Calculated properties

rSCAN predicts that AlB2 (aluminum diboride) in P6/mmm, #191 has a volume of 8.4 Å³/atom.

PET-MAD-S 1.6 (machine-learned potential) gives MoGeSi in I4mm, #107 (+2% biaxial strain in the (001) plane) a volume of 14.6 Å³/atom.

PET-MAD-S 1.6 (machine-learned potential) predicts that Al3GaO6 in R-3 (-2% biaxial strain in the (0001) plane) has a volume of 8.5 Å³/atom.

PET-OMat-S (machine-learned potential) predicts that W3Ge2Si4 in Cm, #8 has a volume of 14.2 Å³/atom.

SevenNet-0 (machine-learned potential) predicts that Sr2Ca2As2O in Imm2 has a volume of 25.6 Å³/atom.

DFT (PBE) gives intermetallic Fe2Co3Pt in Cmmm, #65 (-3% biaxial strain in the (001) plane) a volume of 12.3 Å³/atom.

PET-OMat-S (machine-learned potential) predicts that K3BaSe2I in P4/mmm has a volume of 44.3 Å³/atom.

DFT (PBE) gives cadmium mercury zinc selenide (CdHgZnSe3) in P3m1, #156 a volume of 28.3 Å³/atom.

DFT (PBE) gives CaF2-type cobalt disilicide (+2.4% uniaxial strain along [111]) a volume of 13.0 Å³/atom. As measured, unstrained CoSi2 (Fm-3m) has a volume of 12.87 Å³/atom (diffraction).

DFT (PBE) gives TaN in P63/mmc a volume of 10.8 Å³/atom. In the lab, it shows a volume of 9.89 Å³/atom (diffraction).

DFT (PBE) predicts that MgZn2S2Te in Imm2 has a volume of 24.2 Å³/atom.

DFT (r2SCAN) gives Ba3HfSn2O9 in P4/mmm a volume of 14.2 Å³/atom.

DFT (PBE) gives MgCd5S3Se3 in P3m1 a volume of 27.4 Å³/atom.

PET-OMat-S+D3(BJ) (machine-learned potential) predicts that Li2TaNbO6 in R3 (-1% biaxial strain in the (0001) plane) has a volume of 11.0 Å³/atom.

DFT (PBE) gives chromium iron phosphide (CrFe3P2) in Pm, #6 a volume of 11.1 Å³/atom.

DFT (PBE) predicts that Ni4SiGe3 in Pm has a volume of 13.4 Å³/atom.

bond-order (force field) gives wurtzite cadmium selenide in P6_3mc, #186 (+1.2% biaxial strain in the (0001) plane) a volume of 28.0 Å³/atom. In the lab, unstrained CdSe (P63mc) shows a volume of 28.05 Å³/atom (diffraction).

DFT (LDA) predicts that intermetallic CoFePt2Ni4 in Pmmm, #47 (+1.6% biaxial strain in the (001) plane) has a volume of 11.6 Å³/atom.

DFT (PBEsol) gives calcium palladium arsenide (CaPd2As2) in I4/mmm, #139 (+3% biaxial strain in the (001) plane) a volume of 19.1 Å³/atom.

DFT (PBEsol) gives intermetallic Zr2V3W4Mo in Cmm2, #35 (+2% uniaxial strain along [010]) a volume of 15.8 Å³/atom.

DFT (PBEsol) gives manganese nickel phosphide (MnNiP) in P-62m, #189 (+0.8% biaxial strain in the (11-20) plane) a volume of 11.0 Å³/atom.

DFT (PBEsol) predicts that magnesium zinc sulfide (Mg3ZnS4) in Cmmm, #65 (at 6 GPa) has a volume of 15.9 Å³/atom.

DFT (PBEsol) gives cobalt copper telluride (CoCuTe4) in P2_1/c, #14 (+3% biaxial strain in the (001) plane) a volume of 22.3 Å³/atom.

DFT (LDA) gives Ti2MnIr in P4/mmm a volume of 13.2 Å³/atom.